Formula  Space group  System  Theory  Remark  Result  expt.
SbO2  Pna21  -  RPBE  -  cell length a 5.635 Å; cell parameter along the b axis 4.965 Å; c lattice constant 12.108 Å  a = 5.456, b = 4.814, c = 11.787 Å (diffraction, on the paper's own axes)
spinel Fe2GeO4  -  -  revPBE+D3  D3 may have made this false  site-resolved spin magnetic moment of Fe 3.41 Bohr magnetons  ordered moment = 4.05 μB (for Fe, 1.8 K, neutron powder diffraction)
MgCaSi  Pnma, no. 62  -  rev-vdW-DF2  -  enthalpy of formation -0.48 eV per atom  -
elpasolite BiNaCs2Cl6  -  -  DFT (PBEsol)  -  cell length a 10.812 Å  a = 10.843 Å (298 K, diffraction)
rhombohedral Sb2Te3  R-3m, no. 166  -  r2SCANh  -  enthalpy of formation -0.12 eV per atom  formation enthalpy = -56.5 kJ/mol (rhombohedral, 298 K)
c-BN  -  -  DFT (r2SCAN)  -  G (polycrystalline average) 402 GPa; Young's modulus of a randomly oriented polycrystal 897 GPa; orientation-averaged Poisson's ratio 0.115; C11 822 GPa; C12 172 GPa; C13 172 GPa  shear modulus = 409 GPa (cubic), Young's modulus = 847 GPa (cubic), Poisson's ratio = 0.12 (cubic), C11 = 820 GPa (cubic (c-BN)), C12 = 190 GPa (cubic, 298 K)
zinc-blende CdS  F-43m, no. 216  -  DFT (r2SCAN)  -  longitudinal sound speed 4.20 km/s; speed of sound (shear) 1.90 km/s; Debye temperature θ_D 214 K  CdS (P63mc): Debye temperature = 210 K (300 K); CdS (hexagonal, class 6mm, P63mc): transverse speed of sound = 1800 m/s (piezoelectrically stiffened shear mode v4D); CdS (hexagonal, point group 6mm, P63mc): longitudinal speed of sound = 4500 m/s (single crystal, extensional mode)
AgBiP2S6  P-1  on the r2SCAN+rVV10 structure  hybrid DFT (HSE06)  -  theoretical electronic band gap 1.92 eV  band gap = 1.7 eV (powder, 295 K, diffuse reflectance)
CsCl-type CoTi  -  -  vdW-DF3-opt2  -  site-resolved spin magnetic moment of Ti 0.00 Bohr magnetons; site-resolved spin magnetic moment of Co 0.80 Bohr magnetons  -
alpha-KHF2  I4/mcm  -  r2SCAN+D3  -  maximum Gamma-point phonon wavenumber with the LO-TO correction 1713 cm⁻¹  -
antifluorite Li2Te  Fm-3m, no. 225  -  r2SCAN, corrected for spin-orbit coupling  -  enthalpy of formation -1.19 eV per atom  formation enthalpy = -85 kcal/mol (298 K)
KTaO3  Pm-3m  -  revPBE  -  volume 13.3 Å3/atom  volume = 12.69 Å³/atom (298 K, diffraction)